Simulation summary

tetragonal Ti4Ag3(110) slab (I4/mmm, tetragonal), 10.2 Å slab
functional: PBEsol
work function: 3.96 eV

BaIrSO (P21/m)
functional: PBEsol
formation energy: -1.33 eV per atom

Ag2ZnSnS3Te (P1), I substituting for Te, 1 in 5
functional: PBEsol
substitution energy: -0.23 eV

hexagonal BaMnCO3F2 (P63/m, hexagonal), Ba-site Sr (Sr_Ba), 1 of 6 replaced
functional: r2SCAN
lattice constant a: 4.899 Å
lattice constant c: 9.756 Å
mean distance from the doped site to its 12 nearest neighbours: 2.835 Å
change in volume per atom: -1.433 %

tetragonal Mg2Sn5(100) slab (P4/mbm, tetragonal), 10.4 Å slab
functional: HSE06
remark: doubtful
density of states within about 0.2 eV of the Fermi level: 0.394 states/eV per atom

Ni5Si (Pmmn), (010) surface, 10.9 Å film
functional: HSE03
remark: doubtful: the cells may be in different spin or electronic states, so their differences needn't come from the stated change
density of states within about 0.2 eV of the Fermi level: 0.268 states/eV per atom
spin polarisation near the Fermi level: -3.32 %
largest spin moment on one atom: 0.840 μB

cubic CaTcF6(001) slab (Fm-3m, cubic), 8.3 Å slab
functional: LDA
density of states within about 0.2 eV of the Fermi level: 1.903 states/eV per atom

monoclinic ordered Ba0.25Sr0.5Ca0.25Se (P2/m, monoclinic), Se-site Sb (Sb_Se) (next to 2 Ba, 1 Ca and 3 Sr), 1 of 16 replaced
functional: LDA
net spin moment of the cell: 0.998 μB
largest spin moment on one atom: 0.257 μB

tetragonal Ta4Ru3Al(110) slab (P4/mmm, tetragonal), 10.6 Å slab
functional: v2-sregTM
density of states within about 0.2 eV of the Fermi level: 0.569 states/eV per atom

A15 Ta3Au, Au-site Cr (Cr_Au), 1 of 8 replaced
functional: rMS-RPBEl
remark: doubtful: it includes the strain energy of another functional's geometry
substitution energy: -0.01 eV

Hf2TiSnS8 (P3m1), neutral H interstitial, 36-atom cell
functional: HSE06+D3(BJ)
calculated widest gap near the Fermi level: 1.033 eV
calculated gap between filled and empty levels: 0.000 eV

monoclinic PdSe2 (P21/c, monoclinic), Se-site Te (Te_Se), 12.5% Te substitution
functional: HSE06
calculated widest gap near the Fermi level: 0.926 eV
calculated gap between filled and empty levels: 0.926 eV
measured: undoped PdSe2 (Pbca): band gap 0.4 eV (powder, resistivity)

spinel MgIn2Se4, neutral In vacancy defect (Vac_In), pure-element reservoirs, 28-atom supercell
functional: r2SCAN
formation energy: 5.24 eV

RbCdCO3F (P-6c2), K substituting for Rb, 1 in 6
functional: r2SCAN
lattice constant a: 5.205 Å
lattice constant c: 9.085 Å
mean distance from the doped site to its 9 nearest neighbours: 2.894 Å
change in volume per atom: -0.951 %

Sr2Sn2Bi, (110) film, about 9 Å thick (on the ordered crystal's own axes), with Cd for the outermost Sn
functional: PBEsol
work function: 2.68 eV

Ge3Sb2Se2Te4 (Cm), neutral Se-on-Sb antisite (site 2 of 2), 33-atom cell, from the pure elements
functional: PET-OMat-S (machine-learned potential)
remark: doubtful: it includes the strain energy of another functional's geometry
formation energy: 0.68 eV

rhombohedral La2NiCuO6(11-20) slab (R-3, rhombohedral), 5.4 Å slab
functional: PBEsol
work function: 5.67 eV

Li2H6PtO6 (P-3), sheet, 1 layer
functional: HSEsol
electron affinity: 0.96 eV

Ca4PdIn (C2/c), (001) surface, 5.6 Å film
functional: r2SCAN+SOC
work function: 2.78 eV

Ta4AlC3 (P63/mmc), Cd substituting for Al, 16.7% Cd
functional: r2SCAN
density of states within about 0.4 eV of the Fermi level: 0.278 states/eV per atom

SC16 GaAs, Ga-site Bi (Bi_Ga), 1 of 16 replaced
functional: PET-OMAD-S+D3(BJ) (machine-learned potential)
substitution energy: 1.00 eV

KZnP (P63/mmc), (11-20) surface, 10.1 Å film
functional: rVV10
surface energy: 0.65 J/m²

trigonal SrLaPt2As2 (P-3m1, trigonal)
functional: PBEsol
remark: without LO-TO splitting
highest zone-center phonon frequency: 216 cm⁻¹

Ca2Zn3Al (Cm), (010) surface, 6.7 Å film
functional: r2SCAN
calculated band gap: 0.00 eV

La4AsPSe2 (C2)
functional: AM05
density of states within about 0.4 eV of the Fermi level: 0.415 states/eV per atom

rhombohedral CdOsF6 (R-3, rhombohedral), neutral Cd vacancy defect (Vac_Cd), pure-element reservoirs, 32-atom supercell
functional: r2SCAN
remark: doubtful: the run may have ended in a false, metastable or unconverged electronic or spin state
formation energy: 1.72 eV

tetragonal Cu2MnSiSe4 (I-42m, tetragonal), Si-site B (B_Si), 1 of 4 replaced
functional: r2SCAN
net spin moment of the cell: 19 μB
largest spin moment on one atom: 4.400 μB

wurtzite CdO(11-20) slab, 5.4 Å slab
functional: HSEsol
electron affinity: 4.68 eV

rhombohedral ordered Hg0.6Zn0.4Te(11-20) slab (R3m, rhombohedral), 9.0 Å slab
functional: LDA
remark: doubtful: it includes the strain energy of another functional's geometry
surface energy: 0.28 J/m²

Hf3SnO8 (P2), In substituting for Hf (site 1 of 3), 1 in 6
functional: PBEsol
net spin moment of the cell: 1 μB
largest spin moment on one atom: 0.114 μB

Th2S2SeH2, 2D form
functional: r2SCAN+D4
ionization potential: 7.50 eV

tetragonal CrBr2(001) slab (P42/mnm, tetragonal), 9.4 Å slab
functional: HISS
calculated band gap: 3.29 eV